formula  symmetry  theory  atomic volume [Å³/atom]  measured
ZrSiO$_{4}$  F$\bar{4}$3m  DFT (LDA)  22.9  ZrSiO4 (I41/amd): volume 10.91 Å³/atom (diffraction)